First-principles data

Within PET-OMAD-S (machine-learned potential), KGeAs (P6_3mc, #186) is found to have an E_f of -0.32 eV per atom.
Within SevenNet-0 (machine-learned potential), Zr4InN2S (P-6m2) is found to have an E_f of -1.35 eV per atom.
Within WC, HfWO4 (Cmmm) (remark: doubtful: it includes the strain energy of another functional's geometry) is found to have an E_f of -2.54 eV per atom.
Within LDA, Pt2Si (Fm-3m, #225) is found to have an E_f of -0.70 eV per atom. As measured, Pt2Si (I4/mmm) has a formation enthalpy of -190 kJ/mol (298.15 K, calorimetry).
Ba3P2O2S6 (P-3m1, #164) was studied in r2SCAN, where its E_f equals -1.90 eV per atom.
HfAuAl (P6_3/mmc, #194) was studied in SCAN (remark: doubtful: it includes the strain energy of another functional's geometry), where its E_f equals -0.76 eV per atom.
TiZr5N6 (P4/mmm, #123) was studied in PBEsol, where its E_f equals -1.90 eV per atom.
Within PET-OMAD-S (machine-learned potential), SnSi2Ge3 (P3m1, #156) is found to have an E_f of 0.07 eV per atom.